- Nb4PTe4 [Pbam]: r2SCAN+rVV10 cell volume per atom 26.1 Å^3/atom
- Ti2PoO6 [C2/c]: HSE cell volume per atom 12.0 Å^3/atom
- orthorhombic BiS3Sb [Pnma]: r2SCAN+rVV10 cell volume per atom 24.8 Å^3/atom
- Pb2SnGeTe4 [Cm]: HSE cell volume per atom 32.6 Å^3/atom
- monoclinic Al7N33Zn2Zr21 [Cm]: r²SCAN cell volume per atom 12.2 Å^3/atom
- In4Ge4Si4AsP3 [Cm]: r2SCAN+rVV10 cell volume per atom 23.4 Å^3/atom
- rhombohedral Ca2N2Y [R-3m]: r2SCAN+rVV10 cell volume per atom 19.8 Å^3/atom
- Cu(BF4)F [P21/c]: r2SCAN+U+rVV10 cell volume per atom 11.8 Å^3/atom
- orthorhombic B10Sc7Zn3 [Amm2]: r²SCAN cell volume per atom 11.9 Å^3/atom
- BaMgZn4 [P6/mmm]: r²SCAN cell volume per atom 22.0 Å^3/atom
- cubic AlOSc3 [Pm-3m]: r2SCAN+rVV10 cell volume per atom 16.6 Å^3/atom
- tetragonal O5VW [P4/nmm]: r2SCAN+U cell volume per atom 13.0 Å^3/atom
- tetragonal O2W [I4/m]: HSE cell volume per atom 12.0 Å^3/atom; vs observed: O2W (P21/c): volume 11.09 Å³/atom (diffraction)
- hexagonal CHf2Te [P6_3/mmc]: r²SCAN cell volume per atom 17.6 Å^3/atom
- Na3Ga2V3O12 [C2/c]: r2SCAN+U cell volume per atom 12.0 Å^3/atom
- La2Th3BSb3 [P63/mcm]: r²SCAN cell volume per atom 28.4 Å^3/atom
- PbTiMoO6 [P3]: r2SCANh cell volume per atom 13.8 Å^3/atom
- orthorhombic In4Se2Te [Pnnm]: r2SCAN+rVV10 cell volume per atom 29.2 Å^3/atom
- NF3·HF [Cm]: r2SCANh cell volume per atom 13.1 Å^3/atom
- B2 GaNi [Pm-3m]: GGA-PBEsol cell volume per atom 11.9 Å^3/atom; vs observed: volume 12.02 Å³/atom (diffraction)
- tetragonal PbSe4Tl2Zr [I-42m]: r2SCAN+rVV10 cell volume per atom 29.9 Å^3/atom; vs observed: PbSe4Tl2Zr (C2/c): volume 27.93 Å³/atom (296 K, diffraction)
- trigonal In2S [P-3m1]: HSE cell volume per atom 25.9 Å^3/atom
- tetragonal CCr2PrSi2 [P4/mmm]: r²SCAN cell volume per atom 14.7 Å^3/atom
- PdSbAs [P213]: r2SCAN+rVV10 cell volume per atom 20.4 Å^3/atom